With r2SCAN meta-GGA, we obtain for monoclinic ZnMgS2 (#8) a theoretical band gap of 3.30 eV. With r2SCAN+D3(BJ), we obtain for AuF2 (Cmce) (-1% uniaxial strain along [001]) (remark: without LO-TO splitting) a top optical phonon of 493 cm-1. With DFT (PBEsol), we obtain for Ba3NP (P63/mmc) a volume of 28.2 Å³/atom. Calculations on rhombohedral Hf3Te5Se (#146) with rVV10 yield an energy of formation of -0.84 eV/atom. With PET-OMat-S (machine-learned potential), we obtain for ZrNi2Ag3 (P6/mmm) (remark: without LO-TO splitting) a top optical phonon of 314 cm-1. Calculations on hexagonal AgCaAs (#186) with SCAN+rVV10 yield a volume of 21.9 Å³/atom. As measured, AgCaAs (P-62m) has a volume of 21.32 Å³/atom (diffraction). Calculations on BaCuZn2Ga (Imm2) with DFT (PBEsol) yield a theoretical band gap of 0.00 eV. Calculations on rhombohedral AlGa4PAs4 (#160) ((0001) biaxial strain, ε = -2.25%) with HSE06 hybrid DFT yield a lattice constant a of 3.899 Å, a lattice constant c of 49.34 Å, a density of 4.882 g/cm³, a mean distance to the nearest neighbour of 2.402 Å, a shortest distance from Ga to its first shell of neighbours of 2.381 Å and a longest distance from Ga to its first shell of neighbours of 2.456 Å. Calculations on Mg2CdHgSe4 (Pm) with DD-RSH-CAM+SOC yield a theoretical band gap of 2.18 eV. Calculations on hexagonal AlB2 (#191) (+1% [0001] uniaxial strain, lateral dimensions fixed) with r2SCAN meta-GGA (remark: without LO-TO splitting) yield a top optical phonon of 1003 cm-1. Measurements on unstrained AlB2 (hexagonal AlB2-type, P6/mmm) find a highest zone-centre phonon of 980 cm⁻¹ (Raman scattering). Calculations on ZrW2O8 (C2/m) with DD-RSH-CAM yield a theoretical band gap of 6.49 eV. When ZrW2O8 (P213) is measured, the band gap is 4.0 eV. Calculations on trigonal Ge3S2Se2Te2 (#156) with HSE06 hybrid DFT yield a density of states within about 0.2 eV of the Fermi level of 0.442 states/eV per atom. With r2SCAN meta-GGA, we obtain for WC-type HfS a lattice constant a of 3.393 Å, a lattice constant c of 3.434 Å, a density of 10.21 g/cm³, a mean distance to the nearest neighbour of 2.605 Å and a shortest distance from Hf to another atom of 2.605 Å. Measurements on it find a = 3.375, c = 3.435 Å (hexagonal). Calculations on Mg2SiTe3Se (Cm) with r2SCAN meta-GGA (remark: doubtful) yield a hole mass (harmonic mean over directions) of 0.815 m_e. With M06-HF, we obtain for trigonal GaSiCN (#156) a theoretical smallest direct gap of 10.19 eV. Calculations on wurtzite BP (#186) with RPA@r2SCAN yield an energy of formation of -0.50 eV/atom. Measurements on BP (phase not stated) find a formation enthalpy of -27.6 kcal/mol (298 K, crystalline, fluorine bomb calorimetry). With r2SCAN meta-GGA, we obtain for rhombohedral HfYP2 (#166) a density of states within about 0.2 eV of the Fermi level of 0.337 states/eV per atom, a mean Fermi velocity of 7.128 10⁵ m/s, a Drude plasma energy (mean over directions) of 5.261 eV, a Drude plasma energy (in the basal plane) of 5.318 eV, a Drude plasma energy (along c) of 5.144 eV and a resistivity times mean free path, ρλ (mean over directions) of 14.39 10⁻¹⁶ Ω m². With MACE-MPA-0 (machine-learned potential), we obtain for rhombohedral Ge3C (#166) ((0001) biaxial strain, ε = +1.6%) an energy relative to the unstrained cell of 3.148 meV/atom and a mean in-plane stress, positive in tension of 1.854 GPa. Calculations on Na2Cu2TiTe4 (C2/m) with MACE-MPA-0 (machine-learned potential) (remark: without LO-TO splitting) yield a top optical phonon of 171 cm-1. With SCAN, we obtain for hexagonal Ta2GeB (#194) an energy of formation of -0.50 eV/atom. Calculations on orthorhombic Ga5Co2La (#71) with HSE06 hybrid DFT yield a volume of 16.8 Å³/atom. Calculations on cubic V3Si (uniaxially strained by +0.8% along [111]) with r2SCAN meta-GGA yield a density of states within about 0.2 eV of the Fermi level of 1.441 states/eV per atom, an energy relative to the unstrained cell of 0.325 meV/atom and a uniaxial stress, positive in tension of 1.278 GPa. With r2SCAN+D3(BJ), we obtain for monoclinic GeS2 (#14) a theoretical band gap of 2.67 eV. Experiment gives GeS2 (amorphous, glass) an optical gap of 3.2 eV (approximate). With HSE06 hybrid DFT, we obtain for monoclinic SnThRbCsS4 (#10) a mean distance from the Sn site to its 6 nearest neighbours of 2.959 Å. Calculations on tetragonal BiMgPbH (#129) with DFT-LDA (remark: doubtful: it includes the strain energy of another functional's geometry) yield an energy of formation of 0.04 eV/atom. With DFT-LDA, we obtain for orthorhombic PdCa2O4 (#65) (remark: doubtful) a hole mass (harmonic mean over directions) of 1.740 m_e. With HSE06 hybrid DFT, we obtain for orthorhombic GaInB2N4 (#38) a theoretical band gap of 3.23 eV. Calculations on tetragonal AlAuS2 (#140) with AM05 yield a volume of 19.1 Å³/atom. With PET-OMAD-S (machine-learned potential), we obtain for orthorhombic Ga3CdBa (#22) a volume of 23.1 Å³/atom. Calculations on orthorhombic BiPbK2Sb (#46) with HSE06 hybrid DFT yield an energy of formation of -0.27 eV/atom. Calculations on NiIn4 (Pm-3m) with PET-OMat-S (machine-learned potential) yield a bulk modulus of 49 GPa. With OFR2, we obtain for VRu2 (Immm) a volume of 13.4 Å³/atom.